First-principles data

When a (001) slab of rock-salt zirconium nitride (film 15.9 angstroms in thickness) is calculated with r2SCAN meta-GGA, the average nearest-neighbor distance is 2.248 Å, the extent of the slab's atomic coordinates along the surface normal is 13.84 Å and the shortest interatomic contact is 2.153 Å.
When a (100) slab of tetragonal Li2CaSiO4 (lithium calcium silicate) (space group I-42m) (film 5.0 angstroms in thickness) is calculated with r2SCAN meta-GGA, the calculated VBM–CBM gap is 4.0 eV.
When S on the Sb site (site 1 of 2) in orthorhombic In3AsSb2 (space group Imm2) (-0.75% (100) biaxial strain ({110} of the parent cubic lattice), 25% S-doped) is calculated with DFT (PBEsol), the calculated HOMO-LUMO gap is 0.000 eV.
When a (010) slab of monoclinic InTe (indium monotelluride) (space group C2/m) (film 4.5 angstroms in thickness) is calculated with HSEsol, the calculated VBM–CBM gap is 1.3 eV. In experiments on bulk InTe (tetragonal TlSe-type, I4/mcm), the band gap is 0.4 eV (77 K, scanning tunnelling spectroscopy).